First-principles data

As measured, Cu2GeS3 (Cc) has a formation enthalpy of -213.7 kJ/mol (298 K, EMF with Cu4RbCl3I2 solid electrolyte). At the HSE06 level, copper germanium sulphide (Cu2GeS3) (Cmc2_1, #36) shows a formation energy of -0.43 eV per atom. According to PET-OMat-S (machine-learned potential), TaPd9Sb2 (P4/mmm) has a formation energy of -0.41 eV per atom. According to HSE06, Mg6Hg4SeSTe8 (Pm) has a formation energy of -0.76 eV per atom. According to AM05, Co1 Cu4 Ni1 (P3m1, #156) (remark: doubtful: it includes the strain energy of another functional's geometry) has a formation energy of 0.03 eV per atom. At the PBEsol level, Ag5 Au3 Ti6 (Amm2, #38) shows a formation energy of -0.22 eV per atom. According to PET-OMAD-S (machine-learned potential), In1 Pd8 (I4/mmm, #139) has a formation energy of -0.21 eV per atom. At the HSE06 level, Ir1 Y1 Zn1 (Cmcm, #63) (remark: doubtful: it includes the strain energy of another functional's geometry) shows a formation energy of -0.76 eV per atom. At the r²SCAN level, Ge5 S3 Se3 Sn1 (Cm, #8) (remark: doubtful: it includes the strain energy of another functional's geometry) shows a formation energy of -0.18 eV per atom. According to PET-MAD-S 1.6 (machine-learned potential), C2 Ta1 V1 (C2/m, #12) has a formation energy of -0.66 eV per atom. At the LAK level, As1 O6 Sb1 Sr2 (C2/m, #12) (remark: doubtful: it includes the strain energy of another functional's geometry) shows a formation energy of -2.20 eV per atom. At the SCAN+rVV10 level, Sb2 Sc2 Y1 Zr1 (I4mm, #107) (remark: doubtful: it includes the strain energy of another functional's geometry) shows a formation energy of -0.82 eV per atom. According to PBEsol, Cs1 Cu2 Na2 P2 Rb1 (Pm, #6) has a formation energy of -0.30 eV per atom.